Calculations on alpha-SnSe (space group Pnma, no. 62) with BLYP (remark: it relaxed far from the starting structure) yield a compression modulus of 5 GPa. When it is measured, the bulk modulus is 31.1 GPa (alpha-SnSe, GeS type, orthorhombic Pnma, synchrotron powder XRD in DAC). With PBE, we obtain for FeSi-type OsSi (space group P2$_{1}$3, no. 198) a calculated band-gap energy of 0.50 eV. When OsSi (P213) is measured, the band gap is 0.34 eV (cubic FeSi type, 300 K). With AM05, we obtain for cubic MgNi$_{3}$C (space group Pm$\bar{3}$m, no. 221) a m$_{spin}$(Ni) of 0.00 Bohr magnetons. Calculations on D019 YAl3 (space group P63/mmc) with B3LYP yield a volume of 20.2 Å³ per atom. With B3LYP, we obtain for hexagonal NbCo$_{3}$ (space group P6$_{3}$mc, no. 186) a volume of 13.3 Å³ per atom. With optB88-vdW, we obtain for Tl2Te (space group C2/c) a heat of formation of -0.30 eV per atom. As measured, it has a formation enthalpy of -19.2 kcal/mol (298 K). Calculations on MgTa2O6 (space group P42/mnm) with r2SCANh yield an optical dielectric constant of 4.45. Calculations on orthorhombic CsPbBr3 (space group Pnma) with optB88-vdW (remark: it relaxed far from the starting structure) yield an a of 8.544 Å, a cell length b of 11.813 Å and a c-axis length of 7.859 Å. When it is measured, a = 5.874 Å (perovskite, on the paper's own axes). Calculations on orthorhombic PbCl$_{2}$ with r2SCAN-L yield an a of 7.657 Å, a cell length b of 4.555 Å and a c-axis length of 9.165 Å. Experiment gives it a = 7.605 Å (compiled crystal data, on the paper's own axes). Calculations on C54 TiSi$_{2}$ with BEEF-vdW yield an elastic constant C$_{33}$ of 410 GPa, an elastic constant C$_{44}$ of 71.4 GPa and an elastic constant C$_{66}$ of 118 GPa. With BEEF-vdW, we obtain for AlTi$_{4}$N$_{3}$ MAX phase a heat of formation of -1.41 eV per atom. Calculations on monoclinic Rb$_{3}$Nb$_{2}$AsSe$_{11}$ (space group Cc, no. 9) with BEEF-vdW yield a volume of 32.3 Å³ per atom. When Rb3Nb2AsSe11 (Cc) is measured, the volume is 29.12 Å³/atom (diffraction).